Relaxed structures from a DFT study of Pt on Ga's site in Ga2O3 (C2/m)

They can include metastable forms and reference structures, such as a clean host or a free molecule. Learned potentials proposed many of the starting structures, and made any amorphous part.

A periodic cell (Ga31O48Pt, charge -1), relaxed in HSE06 with forces of up to 0.16 eV/Å left:
80
Lattice="7.5168 1.5199 -5.6385 -6.1282 7.5993 -0.0024 4.7396 7.5993 5.6432" pbc="T T T"
O 3.413 6.009 -5.325
Ga 5.354 2.981 -4.621
Ga 5.273 6.005 -4.525
O 7.276 3.029 -4.26
O 1.172 7.61 -4.26
Ga 2.155 9.126 -3.951
Ga 8.215 4.57 -3.948
Ga 2.197 6.115 -3.917
O 5.033 1.484 -3.46
O 4.969 4.403 -3.433
O 4.523 7.023 -3.167
O 2.375 3.115 -2.249
O 8.714 7.585 -2.159
O 2.561 9.129 -2.167
O 2.604 12.18 -2.192
O 2.314 6.082 -2.105
Ga 5.421 4.572 -1.666
Ga 5.359 7.523 -1.668
Ga -0.664 9.199 -1.689
Ga 5.434 10.599 -1.704
Ga -0.69 6.111 -1.626
O 6.378 9.047 -1.435
O 0.363 10.694 -1.379
O 6.426 12.12 -1.393
O 0.221 4.568 -1.283
O 6.453 6.062 -1.321
O 0.239 7.658 -1.292
Ga 2.241 1.571 -1.098
Ga 2.146 4.566 -0.997
Ga 8.344 6.078 -1.008
Ga 2.171 7.621 -0.989
Ga 8.31 9.099 -1.033
Ga 2.241 10.667 -1.032
O -2.081 9.604 -0.64
O 4.078 4.682 -0.374
O 10.248 9.101 -0.358
O 4.123 10.645 -0.363
O -2.048 5.997 -0.32
O 4.068 7.619 -0.306
O 4.127 13.687 -0.343
O -4.08 7.617 0.329
O 8.152 10.583 0.338
O 2.007 3.112 0.38
O 2.021 6.096 0.433
O 8.192 7.599 0.375
O 2.051 9.145 0.389
O 2.087 12.176 0.388
Pt -2.17 7.573 0.997
Ga -2.179 10.685 0.973
Ga 3.994 15.181 1.049
Ga 3.928 6.103 1.058
Ga 3.945 9.12 1.055
Ga 3.979 12.181 1.065
O 5.856 9.118 1.345
O 5.874 12.225 1.341
O 5.859 6.099 1.397
O -0.26 10.663 1.35
O -0.335 4.56 1.464
O -0.221 7.596 1.468
Ga 6.796 10.674 1.615
Ga 0.704 6.056 1.724
Ga 6.854 7.613 1.666
Ga 0.708 9.143 1.679
Ga 0.719 12.178 1.656
O 3.628 4.573 2.204
O 3.608 7.614 2.236
O -2.512 9.198 2.159
O 3.643 10.648 2.211
O 3.621 13.693 2.233
O 1.177 12.15 3.429
O 1.19 15.203 3.439
O 1.16 9.109 3.451
Ga 4.076 7.589 3.997
Ga 4.053 10.63 4
Ga -2.061 12.133 3.978
O 5.051 9.112 4.282
O -1.074 13.66 4.271
Ga 0.816 10.62 4.601
Ga 0.825 13.662 4.591
O 2.707 10.586 5.29

A periodic cell (Ga31O48Pt, net moment 1 μB), relaxed in HSE06 with forces of up to 0.21 eV/Å left:
80
Lattice="7.5168 1.5199 -5.6385 -6.1282 7.5993 -0.0024 4.7396 7.5993 5.6432" pbc="T T T"
O 3.414 6.054 -5.293
Ga 5.325 3.015 -4.6
Ga 5.304 6.017 -4.554
O 7.241 3.037 -4.254
O 1.114 7.605 -4.252
Ga 8.226 4.557 -3.958
Ga 2.109 6.088 -3.963
Ga 2.093 9.12 -3.944
O 4.984 1.506 -3.446
O 4.958 4.494 -3.418
O 4.824 7.378 -3.329
O 2.491 3.083 -2.222
O 2.485 6.087 -2.174
O 8.704 7.588 -2.174
O 2.561 9.119 -2.179
O 2.586 12.16 -2.192
Ga 5.44 4.558 -1.652
Ga -0.689 6.096 -1.653
Ga -0.674 9.156 -1.685
Ga 5.439 10.622 -1.664
Ga 5.425 7.559 -1.631
O 6.412 9.093 -1.391
O 0.332 10.657 -1.38
O 6.421 12.148 -1.384
O 0.266 4.57 -1.34
O 6.445 6.059 -1.329
O 0.267 7.624 -1.319
Ga 2.205 1.564 -1.077
Ga 2.183 4.574 -1.029
Ga 8.346 6.072 -1.024
Ga 2.198 7.606 -1.018
Ga 8.328 9.112 -1.038
Ga 2.226 10.647 -1.03
O -2.056 9.337 -0.478
O 4.093 4.607 -0.361
O 10.229 9.115 -0.352
O 4.112 10.634 -0.351
O -2.043 6.03 -0.335
O 4.09 7.601 -0.326
O 4.108 13.679 -0.344
O 2.022 3.07 0.363
O 2.033 6.088 0.385
O -4.104 7.61 0.358
O 8.176 7.598 0.374
O 2.048 9.127 0.377
O 8.161 10.624 0.356
O 2.062 12.16 0.377
Pt -2.196 7.59 0.985
Ga -2.187 10.685 1.007
Ga 3.943 15.192 1.046
Ga 3.936 6.097 1.057
Ga 3.94 9.12 1.06
Ga 3.943 12.163 1.062
O -0.298 4.552 1.417
O 5.851 6.089 1.403
O 5.85 9.116 1.379
O -0.273 10.65 1.367
O 5.844 12.178 1.367
O -0.245 7.594 1.466
Ga 6.818 10.653 1.646
Ga 0.719 6.052 1.697
Ga 6.847 7.605 1.679
Ga 0.718 9.14 1.681
Ga 0.713 12.167 1.665
O 3.594 4.573 2.205
O 3.585 7.607 2.222
O -2.537 9.175 2.192
O 3.601 10.642 2.216
O 3.59 13.685 2.221
O 1.173 12.152 3.441
O 1.173 9.121 3.453
O 1.17 15.2 3.458
Ga 4.047 7.599 3.989
Ga 4.043 10.641 3.994
Ga -2.085 12.149 3.979
O 5.033 9.12 4.28
O -1.099 13.673 4.277
Ga 0.811 10.632 4.607
Ga 0.798 13.658 4.585
O 2.707 10.624 5.3

A periodic cell (Ga31O48Pt, charge +3), relaxed in DD-RSH-CAM with forces of up to 0.33 eV/Å left:
80
Lattice="7.5168 1.5199 -5.6385 -6.1282 7.5993 -0.0024 4.7396 7.5993 5.6432" pbc="T T T"
O 3.448 6.129 -5.28
Ga 5.3 3.02 -4.612
Ga 5.317 5.99 -4.629
O 7.219 3.036 -4.292
O 1.09 7.603 -4.273
Ga 8.198 4.547 -3.983
Ga 2.079 6.089 -3.995
Ga 2.003 9.12 -3.921
O 5.001 1.508 -3.439
O 4.986 4.546 -3.449
O 5.029 7.646 -3.45
O 2.529 3.062 -2.21
O 2.502 6.113 -2.208
O 8.614 7.609 -2.207
O 2.508 9.128 -2.184
O 2.515 12.158 -2.213
Ga 5.425 4.56 -1.671
Ga -0.644 6.088 -1.694
Ga -0.667 9.126 -1.688
Ga 5.451 7.605 -1.591
Ga 5.44 10.642 -1.581
O 6.401 6.079 -1.393
O 6.425 9.127 -1.432
O 0.272 10.642 -1.357
O 6.398 12.168 -1.4
O 0.284 4.568 -1.35
O 0.277 7.612 -1.274
Ga 2.129 1.589 -1.1
Ga 2.2 4.59 -1.067
Ga 8.313 6.074 -1.036
Ga 2.222 7.61 -1.019
Ga 8.334 9.116 -1.03
Ga 2.19 10.667 -1.027
O 4.074 4.571 -0.376
O 4.086 7.615 -0.358
O 10.196 9.124 -0.367
O 4.073 10.639 -0.36
O 4.061 13.683 -0.365
O -2.024 6.138 -0.328
O -2.035 9.084 -0.328
O 8.162 10.652 0.347
O 2.056 3.012 0.376
O 2.042 6.096 0.369
O -4.018 7.607 0.449
O 8.152 7.606 0.367
O 2.039 9.123 0.37
O 2.031 12.159 0.363
Pt -2.186 7.601 0.986
Ga -2.205 10.748 1.013
Ga 3.923 12.172 1.049
Ga 3.912 15.194 1.018
Ga 3.939 6.117 1.063
Ga 3.939 9.139 1.067
O -0.339 7.601 1.309
O -0.306 4.557 1.359
O 5.841 6.101 1.384
O 5.857 9.134 1.356
O -0.317 10.649 1.367
O 5.843 12.175 1.354
Ga 6.822 10.661 1.649
Ga 0.683 12.179 1.642
Ga 0.75 6.006 1.665
Ga 6.826 7.616 1.681
Ga 0.744 9.199 1.655
O 3.586 4.586 2.203
O 3.608 7.621 2.205
O -2.488 9.066 2.185
O 3.607 10.656 2.2
O 3.605 13.696 2.208
O 1.1 9.105 3.419
O 1.127 12.148 3.425
O 1.087 15.208 3.498
Ga 4.021 7.612 3.981
Ga 4.032 10.656 3.973
Ga -2.119 12.166 3.984
O 5.001 9.132 4.287
O -1.137 13.685 4.29
Ga 0.734 13.624 4.531
Ga 0.793 10.625 4.584
O 2.678 10.652 5.256

A periodic cell (Ga31O48Pt, charge +3, net moment 2 μB), relaxed in DD-RSH-CAM with forces of up to 0.38 eV/Å left:
80
Lattice="7.5168 1.5199 -5.6385 -6.1282 7.5993 -0.0024 4.7396 7.5993 5.6432" pbc="T T T"
O 3.424 6.104 -5.295
Ga 5.299 3.02 -4.605
Ga 5.309 6.008 -4.618
O 7.208 3.026 -4.283
O 1.072 7.594 -4.266
Ga 8.188 4.528 -3.983
Ga 2.066 6.083 -4.012
Ga 2.003 9.104 -3.937
O 4.98 4.544 -3.453
O 5.025 7.582 -3.474
O 4.993 1.507 -3.429
O 2.516 3.065 -2.196
O 2.473 6.122 -2.221
O 8.642 7.602 -2.196
O 2.513 9.141 -2.193
O 2.531 12.146 -2.214
Ga 5.447 4.564 -1.694
Ga -0.656 6.098 -1.681
Ga -0.685 9.13 -1.677
Ga 5.44 7.592 -1.648
O 6.442 9.113 -1.475
O 6.415 6.081 -1.396
Ga 5.498 10.639 -1.417
O 6.404 12.181 -1.407
O 0.278 4.575 -1.35
O 0.267 10.642 -1.347
O 0.243 7.62 -1.175
Ga 2.136 1.569 -1.092
Ga 2.187 4.604 -1.093
Ga 8.314 6.066 -1.026
Ga 2.22 7.622 -1.043
Ga 8.343 9.11 -1.013
Ga 2.18 10.663 -1.037
O 4.079 4.592 -0.418
O -2.057 6.126 -0.357
O 4.091 7.621 -0.378
O 10.2 9.129 -0.362
O 4.058 13.671 -0.365
O -2.066 9.119 -0.345
O 4.062 10.639 -0.329
O 2.059 3.003 0.396
O 2.063 6.095 0.356
O -4.081 7.594 0.424
O 8.158 7.607 0.365
O 2.053 9.127 0.366
O 8.151 10.648 0.353
O 2.02 12.152 0.369
Pt -2.224 7.582 0.946
Ga -2.197 10.811 0.915
Ga 3.953 6.143 1.041
Ga 3.911 15.196 1.027
Ga 3.948 9.139 1.075
Ga 3.907 12.177 1.077
O -0.277 7.587 1.338
O 5.858 9.142 1.336
O 5.832 12.16 1.35
O -0.285 4.545 1.352
O 5.839 6.108 1.362
O -0.334 10.63 1.38
Ga 0.665 12.186 1.645
Ga 0.831 5.93 1.684
Ga 6.827 7.622 1.671
Ga 0.821 9.253 1.685
Ga 6.828 10.659 1.669
O 3.594 4.597 2.177
O 3.599 7.627 2.201
O -2.437 9.063 2.221
O 3.583 10.65 2.213
O 3.601 13.701 2.218
O 1.106 9.114 3.444
O 1.113 12.154 3.42
O 1.081 15.211 3.472
Ga 4.022 7.617 3.981
Ga 4.031 10.658 3.982
Ga -2.134 12.171 3.966
O 5.001 9.135 4.288
O -1.147 13.685 4.278
Ga 0.731 13.641 4.536
Ga 0.806 10.648 4.605
O 2.681 10.661 5.264
